First-principles data

Crystal; Space group; System; expt.; Theory; Volume per atom [A^3/atom]
HgCa₃F₈; No. 221; -; -; DFT (r2SCAN); 13.7
Al₂In₂PAs₃; No. 42; -; -; optPBE-vdW; 25.8
SnPbS₂; No. 26; -; -; rVV10; 26.5
Al₂Sc₆CO; No. 225; -; -; HSEsol; 17.0
PtPd₃Te₄; No. 12; -; -; PET-MAD-S 1.6 (machine-learned potential); 22.0
PbCdAg₂Te₄; No. 121; -; -; SG4; 33.6
IrOI₂; No. 71; -; -; HSE06+D3(BJ); 23.1
AuPdCa₂P₂; No. 38; -; -; hybrid DFT (HSE06); 20.5
PtRuZrSc; No. 119; -; -; hybrid DFT (HSE06); 17.4
CuNiSb₂; No. 164; (112̄0) plane strained biaxially by -1%; unstrained CuNiSb2 (P-3m1): volume = 18.26 Å³/atom (diffraction); DFT (PBEsol); 17.7
GaIn₄As₄Sb; No. 119; -; -; r2SCAN+D3(BJ)-ATM; 28.2
VLiS₃; No. 8; -; -; r2SCAN+D3(BJ)-ATM; 21.7